Ru2ZrGe (Fm-3m) was studied in DFT (PBE), where its formation energy from the elements equals -0.59 eV atom⁻¹.
Lu$_3$PtAg$_2$Al$_3$ (P-62m) was studied in DFT (r2SCAN), where its formation energy from the elements equals -0.68 eV atom⁻¹.
Within DFT (r2SCAN), CdCr2Se4 (P63mc) is found to have a formation energy from the elements of -0.78 eV atom⁻¹.
Within DFT (PBE), Mn$_3$TiO$_6$ (R3) is found to have a formation energy from the elements of -2.00 eV atom⁻¹.
La$_5$S$_4$Cl (I4/m) was studied in DFT (r2SCAN), where its formation energy from the elements equals -2.32 eV atom⁻¹.
Measurements on LuPO4 (I41/amd) find a formation enthalpy of -1956 kJ/mol (powder, 298.15 K, oxide-melt solution calorimetry). Within DFT (PBE), LuPO4 (P6422) is found to have a formation energy from the elements of -2.92 eV atom⁻¹.
Within HSEsol, CaLuCuS3 (R3m) is found to have a formation energy from the elements of -1.82 eV atom⁻¹.
ScRu$_3$B (Pm-3m) was studied in DFT (PBE), where its formation energy from the elements equals -0.30 eV atom⁻¹.
Within DFT (PBE), Cs$_2$S$_2$O$_6$ (P6$_3$mc) is found to have a formation energy from the elements of -1.65 eV atom⁻¹.
Within DFT (PBE), Ba$_2$PbO (I4/mcm) is found to have a formation energy from the elements of -1.56 eV atom⁻¹.
Zn$_2$Ga$_3$F$_{13}$ (R-3m) was studied in DFT (PBE), where its formation energy from the elements equals -2.46 eV atom⁻¹.
Within DFT (PBE), Cs$_2$PdP$_2$ (Cmcm) is found to have a formation energy from the elements of -0.55 eV atom⁻¹.
Within DFT (r2SCAN), Rh$_6$Al$_7$ (R-3m) is found to have a formation energy from the elements of -1.08 eV atom⁻¹.
Within r2SCAN0, Na2Ca3Al2F14 (I213) is found to have a formation energy from the elements of -3.98 eV atom⁻¹.
Na$_2$NpF$_6$ (Immm) was studied in DFT (r2SCAN), where its formation energy from the elements equals -3.60 eV atom⁻¹.
Tl$_6$VI$_8$ (I4/mmm) was studied in r2SCAN+U+rVV10, where its formation energy from the elements equals -0.62 eV atom⁻¹.
Within DFT (r2SCAN), LuTaON$_2$ (Pnma) is found to have a formation energy from the elements of -2.17 eV atom⁻¹.
Ni$_4$Pt$_5$Al$_9$ (P-3m1) was studied in DFT (PBE), where its formation energy from the elements equals -0.82 eV atom⁻¹.
Within DFT (r2SCAN), LiCu$_3$Si (R3m) is found to have a formation energy from the elements of -0.13 eV atom⁻¹.
Within DFT (PBE), LaHF$_2$ (Fm-3m) (treated as non-magnetic) is found to have a formation energy from the elements of -2.77 eV atom⁻¹.
Within DFT (PBE), Nb$_3$Co$_2$Si$_3$ (Cmcm) is found to have a formation energy from the elements of -0.70 eV atom⁻¹.
Within DFT (r2SCAN), GdCoAl3 (Pm-3m) is found to have a formation energy from the elements of -0.33 eV atom⁻¹.
Within DFT (r2SCAN), LaRe$_4$P$_{12}$ (Im-3) is found to have a formation energy from the elements of -0.43 eV atom⁻¹.
RhRuF$_6$ (R-3) was studied in r2SCAN+rVV10, where its formation energy from the elements equals -1.86 eV atom⁻¹.
SrSiS$_3$ (P2$_1$2$_1$2$_1$) was studied in r2SCAN+rVV10, where its formation energy from the elements equals -1.50 eV atom⁻¹.
Mn$_3$Pd$_2$O$_8$ (C2/m) was studied in DFT (PBE), where its formation energy from the elements equals -1.18 eV atom⁻¹.
Within DFT (r2SCAN), LiVO2 (P-6m2) (no spin) is found to have a formation energy from the elements of -2.54 eV atom⁻¹.
In experiments on RbAuBr4 (P21/c), the formation enthalpy is -497.5 kJ/mol (isoperibol solution calorimetry). Within HSE06+D3, RbAuBr4 (P21/c) is found to have a formation energy from the elements of -0.80 eV atom⁻¹.
TcMnAs (P4/nmm) was studied in DFT (r2SCAN), where its formation energy from the elements equals -0.28 eV atom⁻¹.
Cs$_2$MnTe$_2$ (Ibam) was studied in DFT (r2SCAN), where its formation energy from the elements equals -1.13 eV atom⁻¹.
ZnCoS$_2$ (P3m1) was studied in r2SCAN+rVV10, where its formation energy from the elements equals -0.70 eV atom⁻¹.
Within DFT (PBE), La$_2$Ni$_3$Rh (R-3m) is found to have a formation energy from the elements of -0.43 eV atom⁻¹.